DFT results

1. RhSn in Pnma, orthorhombic: DFT (r2SCAN) net spin moment 0.00 μB/atom
2. LiSi6As3 in Cc, monoclinic: DFT (r2SCAN) theoretical direct gap Eg^dir 0.77 eV
3. BaMg2Ge2 in I4/mmm, tetragonal: phonons alone in PBEsol, at 300 K electron mean free path at 300 K 8.3 nm
4. BaSrCu2 in P63mc: DFT (r2SCAN) net spin moment 0.00 μB/atom
5. Rb2Te3 in Pnma, orthorhombic: r²SCAN+rVV10 V/N 40.0 Å³/atom; vs expt.: volume = 40.83 Å³/atom (diffraction)
6. stibnite antimony sulfide: r²SCAN+D4 V/N 24.9 Å³/atom; vs expt.: volume = 24.25 Å³/atom (173 K, diffraction)
7. LiCu3S8 in C2/m, monoclinic: DFT (r2SCAN) net spin moment 0.00 μB/atom
8. HfTa2Te2 in I4mm, tetragonal: r²SCAN+rVV10 V/N 23.0 Å³/atom